Q: What does revPBE+D3(BJ) give for monoclinic Ag$_{3}$In$_{2}$BiO$_{6}$ (silver indium bismuth oxide) (C2/m, #12) (remark: doubtful)?
A: The direction-averaged hole mass m$_{h}$ (harmonic mean) is 1.703 m_e.

Task: estimate the PBEsol result for monoclinic TaNbC$_{2}$ (tantalum niobium carbide) (C2/m, #12).
Answer: avg. distance from Ta to its 6 NNs 2.215 angstrom

Q: What does rSCAN give for the rhombohedral SiGe(11-20) surface (R-3m, #166) (3.9 Å film with H-terminated surfaces)?
A: The VBM depth below vacuum is 5.21 eV.

Q: What does PBE+D3(BJ) give for the ilmenite-type zinc metastannate(10-11) surface (8.9 Å thin film)?
A: The calculated energy gap is 1.20 eV.
In experiments on bulk ZnSnO3 (R-3), the band gap is 3.7 eV (powder, optical absorption).

Task: estimate the r²SCAN result for a thin film exposing the (110) face of BP (boron phosphide) (about 8 Å thick, with arsenic in place of the outermost phosphorus).
Answer: VBM depth below vacuum 5.41 eV

Q: What does PBE give for a neutral N interstitial (N$_{\mathrm{i}}$) in epsilon-nickel nitride (supercell of 24 atoms, under nickel-rich conditions)?
A: The E$_{f}$ is 3.19 eV.

Q: What does SevenNet-l3i5 (machine-learned potential) give for Janus PtSSe (P3m1) (remark: doubtful: it includes the strain energy of another functional's geometry)?
A: The E$_{form}$ is -0.32 eV/atom.

Task: estimate the PET-OMat-S+D3(BJ) (machine-learned potential) result for a neutral Si-on-Ge antisite (site 1 of 2) in Ge3SiO8 (P2/m) (48-atom cell, from the pure elements).
Answer: E$_{f}$ -2.87 eV